With PET-MAD-S 1.6 (machine-learned potential), we obtain for As_S (next to 3 Ta) in TaWS4 (P-6m2) (site fraction 1/16) (remark: doubtful: it includes the strain energy of another functional's geometry) a substitution energy E_sub of 2.30 eV.
Calculations on Si_Ge (next to 4 Ce, 1 Ge, 2 Lu and 2 Mg) in MgCeLuGe2 (Cmmm) (dopant: Si, 25%) with GGA-PBEsol yield a total spin magnetic moment of the cell of 0.922 Bohr magnetons, a largest single-site spin moment (m_max) of 0.423 Bohr magnetons, a DOS near E_F (about ±0.4 eV) of 1.271 states/eV per atom and a degree of spin polarisation around E_F of 39.69 %.
With DFT-LDA, we obtain for Zn3CdTe2Se2 (Cmm2) a calculated band gap of 0.51 eV.
In the lab, Na2Au (I4/mcm) shows a volume of 25.31 Å³/atom (diffraction). Calculations on Na2Au (I4/mcm) with GGA-PBE yield a cell volume per atom of 25.8 Å3/atom.
Calculations on v_Ti⁰ in Ti2AlN (Cmcm) (-0.5% biaxial strain in the (10-10) plane of the ordered structure, 32-atom supercell, referenced to the pure elements) with GGA-PBEsol yield an E_form of 3.85 eV.
With PBE+D3(BJ), we obtain for CdI2-type PtSe2 an E_f of -0.37 eV atom⁻¹.
With PBEsol0, we obtain for As_O (next to 2 Ti) in Ti3SiO8 (P-4m2) (site fraction 1/16) (remark: doubtful) a calculated max. energy gap near E_F of 2.072 eV.
With DFT-LDA, we obtain for Zn_Al (next to 4 N) in Ga4Al2N5P (P3m1) (site fraction 1/8) a substitution energy E_sub of 1.96 eV.